Computed values

1. GeZrO4 in Cmmm: LAK theoretical E_gap 2.10 eV
2. EuIn2As2 in P63/mmc: PBE+U unit-cell edge length a 4.292 Å, unit cell dimension c 18.16 Å [lab value: a = 4.207, c = 17.889 Å (single crystal, single-crystal X-ray diffraction)]
3. beta-SnF2 in P212121: PET-MAD-S 1.6 (machine-learned potential) cell volume per atom 18.0 A^3/atom [lab value: volume 18.11 Å³/atom (diffraction)]
4. SnWS4 in P2/m, at 1 GPa: LDA cell volume per atom 19.2 A^3/atom
5. TaNbIr2 in P4/mmm, ε_biax = +1.6% in the (001) plane: PBEsol unit-cell edge length a 2.893 Å, unit cell dimension c 7.595 Å, D_calc 17.20 g cm⁻³, average nearest-neighbor distance 2.786 Å, smallest first-neighbour distance of tantalum 2.781 Å, longest Ta bond length in the first coordination shell 2.893 Å
6. Se in P3121: HSE06@PBE theoretical E_gap 0.99 eV [lab value: band gap 1.85 eV]
7. CsBiZr2O6 in P4/mmm: PBE unit-cell edge length a 4.215 Å, unit cell dimension c 8.341 Å, D_calc 6.950 g cm⁻³, average nearest-neighbor distance 2.251 Å
8. SrHF in F-43m, ε_biax = +0.75% in the (001) plane: PBE cell volume per atom 17.1 A^3/atom
9. HfSnS2Se2, isolated sheet: PBEsol WF 5.87 eV
10. LaRu2FeO6 in R3: PET-OMat-S (machine-learned potential) elastic constant C44 48.54 GPa, isotropic Poisson ratio (VRH) 0.380, aggregate compressional wave velocity VP 5.753 km s⁻¹, transverse sound velocity vt of the polycrystalline aggregate 2.532 km s⁻¹, Debye temperature derived from elastic moduli 373.1 K
11. BaSrF4 in P4/mmm: PBE (remark: without LO-TO splitting) maximum zone-center phonon frequency (no LO-TO splitting) 326 cm^-1
12. Ta2ZrN3 in P-62m, using the Ta2NbN3 cell parameters: PET-OMAD-S (machine-learned potential) lowest optical-branch frequency at the BZ center (negative for an imaginary mode) 181.1 cm^-1